Q: What does r2SCAN give for K2B4O7 (P-1)?
A: The volume is 11.9 Å³ per atom.
Measurements on it find a volume of 11.92 Å³/atom (diffraction).

Task: estimate the r2SCAN result for Ba2Pt3NbO12 (No. 5).
Answer: sizes of spin moments (with spin-orbit coupling, Pt) 0.27 μB and net spin moment (with spin-orbit coupling) 2.60 μB per formula unit

Q: What does r2SCAN give for MnCo5 (No. 65)?
A: The states at the Fermi level per eV per atom of its element (Mn 3d) is 0.40 and the states at the Fermi level per eV per atom of its element (Co 3d) is 0.60.

Task: estimate the r2SCAN result for Cu3Se2S (No. 63).
Answer: nearest neighbours (Cu–S) 2.23 Å and nearest neighbours (Cu–Se) 2.37 Å

Q: What does r2SCAN+rVV10 give for AgIn2SbTe2 (I-4m2)?
A: The hole mass (in the ab plane) is 0.37 m_e and the hole mass (along c) is 0.48 m_e.

Q: What does r2SCAN give for TiW5Cr6 (Immm)?
A: The volume is 13.7 Å³ per atom.

Q: What does r2SCAN+rVV10 give for LiTl2HgCl5 (No. 36)?
A: The energy of formation is -1.29 eV per atom.

Q: What does r2SCAN+rVV10 give for C10H6Cu3N16O4 (No. 14)?
A: The electrons per atom (filled shells, Cu 3d) is 9.3, the band centre from the valence band top (filled shells, Cu 3d) is -2.47 eV, the electrons per atom (filled shells, C 2p) is 2.2, the band centre from the valence band top (filled shells, C 2p) is -6.26 eV, the electrons per atom (filled shells, O 2p) is 4.7 and the band centre from the valence band top (filled shells, O 2p) is -4.42 eV.

Q: What does r2SCAN give for La2Pt4Zn5 (Fmmm)?
A: The nearest neighbours (Pt–Zn) is 2.54 Å and the nearest neighbours (La–Pt) is 3.09 Å.

Task: estimate the r2SCAN result for TmFe4B (No. 191).
Answer: states at the Fermi level per eV per atom of its element (Tm 5d) 0.25, states at the Fermi level per eV per atom of its element (Fe 3d) 0.35 and states at the Fermi level per eV per atom of its element (B 2p) 0.19

Q: What does r2SCAN shifted to the HSE06 gap give for Rb3BeH5 (No. 140)?
A: The refractive index at long wavelengths is 1.64, the electronic permittivity is 2.67, the refractive index at 589 nm is 1.67, the birefringence at long wavelengths is 0.010, the birefringence at 589 nm is 0.011 and the Abbe number is 28.

Task: estimate the r2SCAN result for Y6GaS5 (No. 12) (remark: metallic, and in good metals electrons carry most of the heat).
Answer: bulk over shear modulus 1.55, longitudinal sound speed 5.80 km/s, transverse sound speed 3.42 km/s, mean sound speed 3.79 km/s, Debye temperature 402 K and minimum lattice thermal conductivity 0.90 W/(m K)

Task: estimate the r2SCAN result for Sc2GaSi (No. 38) (remark: metallic, and in good metals electrons carry most of the heat).
Answer: bulk over shear modulus 1.41, longitudinal sound speed 6.71 km/s, transverse sound speed 4.05 km/s, mean sound speed 4.48 km/s, Debye temperature 499 K and minimum lattice thermal conductivity 1.2 W/(m K)

Q: What does HSE06 give for C11H21AlO6 (No. 2)?
A: The calculated band gap is 5.11 eV.

Task: estimate the r2SCAN result for Ca2NiCu3Ga4 (No. 115).
Answer: absorption of a small sphere in water (400 to 700 nm) 24 μm²/μm³ and absorption of a small sphere in water (700 to 1350 nm) 3.9 μm²/μm³

Q: What does r2SCAN give for C14 PrMn2 (P63/mmc)?
A: The bulk modulus is 48 GPa.

Q: What does r2SCAN give for Mg14GaSn (No. 38)?
A: The mean Bader basin volume (Mg) is 15.3 Å³, the mean Bader basin volume (Ga) is 38.3 Å³ and the mean Bader basin volume (Sn) is 48.9 Å³.

Q: What does r2SCAN shifted to the HSE06 gap give for indium titanate (In2TiO5) (No. 62)?
A: The refractive index at 589 nm (along a) is 2.16, the refractive index at 589 nm (along b) is 2.27 and the refractive index at 589 nm (along c) is 2.17.

Q: What does r2SCAN give for CaPtGaSn (Cmc21)?
A: The mean Bader charge (Ca) is 1.39 e, the mean Bader charge (Pt) is -1.55 e, the mean Bader charge (Ga) is 0.14 e and the mean Bader charge (Sn) is 0.02 e.

Q: What does r2SCAN give for SmP3O9 (C2221)?
A: The volume is 13.2 Å³ per atom.

Q: What does r2SCAN+rVV10 give for Ag3RuBr6Cl2 (No. 12)?
A: The quadrupole coupling size (Cl) is 27.2 MHz and the highest NQR line (Cl) is 14.4 MHz.

Task: estimate the r2SCAN result for Mg2Al (P-62m).
Answer: shear modulus 23.9 GPa, Young's modulus 62.1 GPa, Poisson ratio 0.30, density 2.06 g/cm³, hydrostatic bulk modulus 50.4 GPa and universal anisotropy index 0.22

Q: What does r2SCAN give for SrRhCu3 (Cmcm)?
A: The mean Bader charge (Sr) is 1.32 e, the mean Bader charge (Rh) is -0.62 e and the mean Bader charge (Cu) is -0.23 e.

Task: estimate the r2SCAN result for CrPd2Au6 (No. 12) (remark: metallic, and in good metals electrons carry most of the heat).
Answer: bulk over shear modulus 4.31, longitudinal sound speed 3.54 km/s, transverse sound speed 1.49 km/s, mean sound speed 1.69 km/s, Debye temperature 197 K and minimum lattice thermal conductivity 0.56 W/(m K)

Task: estimate the r2SCAN result for Sc6Ge2PTe3 (No. 12).
Answer: mean Bader basin volume (Sc) 11.8 Å³, mean Bader basin volume (Ge) 31.8 Å³, mean Bader basin volume (P) 29.9 Å³ and mean Bader basin volume (Te) 36.8 Å³

Q: What does r2SCAN+rVV10 give for Ba3CeTiS6 (R-3c)?
A: The electron density of states mass is 3.2 m_e, the effective density of conduction states at 300 K is 1.4e+20 per cm³, the distance to the next conduction band of its spin is 0.00 eV, the distance to the conduction bottom of the other spin is 0.04 eV, the hole mass is 7.2 m_e and the hole density of states mass is 7.0 m_e.

Q: What does r2SCAN+rVV10 give for La5GeTe4 (No. 87)?
A: The reflectance (450 nm) is 25 %, the reflectance (550 nm) is 25 %, the reflectance (633 nm) is 27 % and the reflectance (650 nm) is 27 %.

Task: estimate the r2SCAN+rVV10 result for C14H19NO (No. 7).
Answer: elastic constant (C46) -1.2 GPa

Q: What does r2SCAN give for Zr6CoAu2 (No. 189)?
A: The nearest neighbours (Zr–Co) is 2.54 Å and the nearest neighbours (Zr–Au) is 2.94 Å.

Q: What does r2SCAN give for the 237Np Mössbauer effect in Cd3NpO6 (No. 148)?
A: The mean isomer shift against NpAl2 is -61 mm/s.

Q: What does r2SCAN give for Mg4P6N12Te (No. 217)?
A: The mean Bader charge (Mg) is 1.71 e, the mean Bader charge (P) is 3.66 e, the mean Bader charge (N) is -2.27 e and the mean Bader charge (Te) is -1.58 e.

Task: estimate the r2SCAN+U result for NaLi3CoTeO6 (C2).
Answer: energy above hull 7 meV/atom, density 4.55 g/cm³ and formation energy with spin-orbit coupling -1.827 eV/atom